We ran hybrid DFT (HSE06) on monoclinic V2GaTe4 in C2/m and found that its theoretical energy band gap is 0.0 eV.

We ran hybrid DFT (HSE06) on monoclinic Cr2Ag2SiS6 in C2/m and found that its theoretical energy band gap is 2.5 eV.

We ran hybrid DFT (HSE06) on triclinic C20H17F5N2O2 in P1 and found that its theoretical energy band gap is 5.3 eV.

We ran hybrid DFT (HSE06) on BaP6N12H4 in Fmm2 and found that its theoretical energy band gap is 5.8 eV.

When monoclinic ScAgKCl5 in C2/c is calculated with hybrid DFT (HSE06), the theoretical energy band gap is 4.2 eV.

When rhombohedral RbZn2BO3Cl2 in R32 is calculated with DFT (r2SCAN), the theoretical energy band gap is 4.4 eV. Experiment gives it an optical gap of 6.26 eV (UV absorption).

We ran DFT (r2SCAN) on tetragonal PdIr2Fe3 in P4/mmm and found that its theoretical energy band gap is 0.0 eV.

We ran hybrid DFT (HSE06) on orthorhombic Cu2GeO3 in Imm2 and found that its theoretical energy band gap is 1.3 eV.